HSE06 hybrid DFT gives NaCu2InI6 [C2] a calculated minimum direct energy gap of 1.91 eV.
r2SCAN+U gives U5O13 [Pbam] a calculated minimum direct energy gap of 1.24 eV.
HSE06 hybrid DFT predicts that CaMgTe2 [P3m1] has a calculated minimum direct energy gap of 2.50 eV.
HSE06 hybrid DFT gives LiOH·H₂O [#1] a calculated minimum direct energy gap of 6.66 eV.
GGA-PBE predicts that copper iron chloride (CuFeCl₄) [#112] has a calculated minimum direct energy gap of 0.62 eV.
GGA-PBEsol gives barium silver phosphide (BaAgP) [#109] a calculated minimum direct energy gap of 0.22 eV.
HSE06 hybrid DFT gives ZrLiNF₂ [#160] a calculated minimum direct energy gap of 5.31 eV.
r2SCAN meta-GGA predicts that double perovskite IrMgLa₂O₆ has a calculated minimum direct energy gap of 0.17 eV.
GGA-PBE predicts that potassium platinum phosphide (K₂PtP₂) [#63] has a calculated minimum direct energy gap of 0.72 eV.
HSE06 hybrid DFT gives Li₂CaC₂O₆ [#148] a calculated minimum direct energy gap of 7.09 eV.
HSE06 hybrid DFT predicts that K4Sb2S7 [Fmm2] has a calculated minimum direct energy gap of 2.96 eV.
r2SCAN+U predicts that GaCrO3 [R-3] has a calculated minimum direct energy gap of 3.63 eV.
r2SCAN+rVV10 predicts that GeSiH2Cl6 [Pmc21] has a calculated minimum direct energy gap of 5.43 eV.
r2SCANh gives weberite-type TaY₃O₇ [#20] a calculated minimum direct energy gap of 5.24 eV, a calculated density of 6.39 g cm⁻³ and a ΔE vs. competing phases of -14 meV atom⁻¹.
HSE06 hybrid DFT gives Mn₅AsTe₈ [#156] a calculated minimum direct energy gap of 0.95 eV.
r2SCAN meta-GGA predicts that GeNb₂O₆ [#9] has a calculated minimum direct energy gap of 2.12 eV.
r2SCAN meta-GGA predicts that lithium copper magnesium oxide (Li₂Cu₃MgO₆) [#2] has a calculated minimum direct energy gap of 0.39 eV.
HSE06 hybrid DFT gives kesterite copper zinc tin sulphide a calculated minimum direct energy gap of 1.34 eV.
HSEsol predicts that cesium platinum selenide (CsPt₂Se₂) [#166] has a calculated minimum direct energy gap of 2.06 eV, a calculated density of 7.91 g cm⁻³ and a ΔE vs. competing phases of 82 meV atom⁻¹.
HSE06 hybrid DFT gives SrSiN₂ [#227] a calculated minimum direct energy gap of 1.32 eV. When SrSiN2 (P21/c) is measured, the optical gap is 4.2 eV (roughly, at an unstated temperature).
r2SCAN+U gives KFeSi2O6 [P1] a calculated minimum direct energy gap of 3.80 eV.
HSE06 hybrid DFT predicts that rubidium copper vanadium sulfide (RbCu₂VS₄) [#40] has a calculated minimum direct energy gap of 2.23 eV. In the lab, it shows a band gap of 1.45 eV (optical measurement).
HSE06 hybrid DFT gives silver beryllium aluminum telluride (AgBeAlTe₃) [#4] a calculated minimum direct energy gap of 2.75 eV, a calculated density of 5.27 g cm⁻³ and a ΔE vs. competing phases of 29 meV atom⁻¹.
r2SCAN+rVV10 predicts that Si6C8N3F15 [P3] has a calculated minimum direct energy gap of 0.12 eV.
r2SCAN+U predicts that rubidium vanadium fluoride (Rb₃V₂F₉) [#160] has a calculated minimum direct energy gap of 1.82 eV.
r2SCANh predicts that ScCa₂SbO₆ [#146] has a calculated minimum direct energy gap of 5.77 eV, a calculated band gap in the presence of spin-orbit coupling of 5.77 eV, a calculated density of 4.64 g cm⁻³ and a ΔE vs. competing phases of 24 meV atom⁻¹.
HSE06 hybrid DFT gives rubidium silver sulfide (Rb₂Ag₄S₃) [#12] a calculated minimum direct energy gap of 0.94 eV.
HSE06 hybrid DFT gives BaGeTeO₆ [#188] a calculated minimum direct energy gap of 5.32 eV.
GGA-PBE predicts that VLi₆Cl₈ Suzuki phase has a calculated minimum direct energy gap of 1.69 eV.
GGA-PBEsol predicts that radium calcium molybdenum oxide (Ra₂CaMoO₆) [#225] has a calculated minimum direct energy gap of 2.18 eV.
r2SCANh predicts that sodium magnesium nitride (NaMgN) [#129] has a calculated minimum direct energy gap of 2.08 eV, a calculated density of 2.53 g cm⁻³ and a ΔE vs. competing phases of 91 meV atom⁻¹.
HSE06 hybrid DFT predicts that SrBaSF₂ [#156] has a calculated minimum direct energy gap of 4.74 eV and a calculated density of 4.28 g cm⁻³.